Crystal, Space group, Functional, Result, expt.
ordered Ba0.25Sr0.75Cl2, Pm-3m, r²SCAN+rVV10, theoretical direct band gap 5.71 eV, -
CeAmV2O8, I-4m2, hybrid DFT (HSE06), theoretical direct band gap 1.75 eV, -
C22H32CuF2N4O6, P-1, hybrid DFT (HSE06), theoretical direct band gap 4.33 eV, -
Ni2In-type calcium fluoride, P63/mmc, hybrid DFT (HSE06), theoretical direct band gap 8.32 eV; theoretical band-gap energy (incl. SOC) 8.32 eV, "CaF2 (Fm-3m): band gap 11.8 eV; CaF2 (fluorite, Fm-3m): smallest direct gap 11.7 eV (single crystal, Γ15-Γ1 interband transition, above exciton peak, reflection spectra)"
ordered W0.5Mo0.5SeS, P-6m2, r²SCAN+rVV10, theoretical direct band gap 1.17 eV; theoretical band-gap energy (incl. SOC) 0.87 eV, "W0.5Mo0.5SeS (alloy, P63/mmc): optical gap 1.74 eV (nanostructure, UV-Vis absorbance)"
Ag2Ga12Te19, P1, r²SCAN+rVV10, theoretical direct band gap 0.97 eV; theoretical band-gap energy (incl. SOC) 0.86 eV, -
RbBiF6 (rubidium hexafluorobismuthate), P42/mcm, hybrid DFT (HSE06), theoretical direct band gap 5.47 eV; theoretical band-gap energy (incl. SOC) 5.51 eV; theoretical smallest direct gap including spin–orbit coupling (SOC) 5.51 eV, -
CeOSe, P4/nmm, DFT (r2SCAN), theoretical direct band gap 0.15 eV, -
C28H20Fe2N4O20Sr, P-1, hybrid DFT (HSE06), theoretical direct band gap 3.50 eV, -
FeV3O8, Cm, hybrid DFT (HSE06), theoretical direct band gap 2.13 eV, -
C7H5Cl3O, P21/c, hybrid DFT (HSE06), theoretical direct band gap 4.95 eV; theoretical band-gap energy (incl. SOC) 4.94 eV, -
W3Te4Se2, P-6m2, hybrid DFT (HSE06), theoretical direct band gap 0.71 eV; theoretical band-gap energy (incl. SOC) 0.36 eV; theoretical smallest direct gap including spin–orbit coupling (SOC) 0.36 eV, -
ZnNiVO4, Imma, hybrid DFT (HSE06), theoretical direct band gap 2.72 eV, -
Fr2Pb2Ge2O7, P-3m1, DFT (r2SCAN), theoretical direct band gap 3.85 eV; theoretical band-gap energy (incl. SOC) 3.69 eV; theoretical smallest direct gap including spin–orbit coupling (SOC) 3.76 eV, -
Ta2Ir2SnSi, Pm, hybrid DFT (HSE06), theoretical direct band gap 1.71 eV; theoretical band-gap energy (incl. SOC) 1.45 eV; theoretical smallest direct gap including spin–orbit coupling (SOC) 1.63 eV, -
SrCuCrS3, P21/m, DFT (r2SCAN), theoretical direct band gap 0.72 eV, -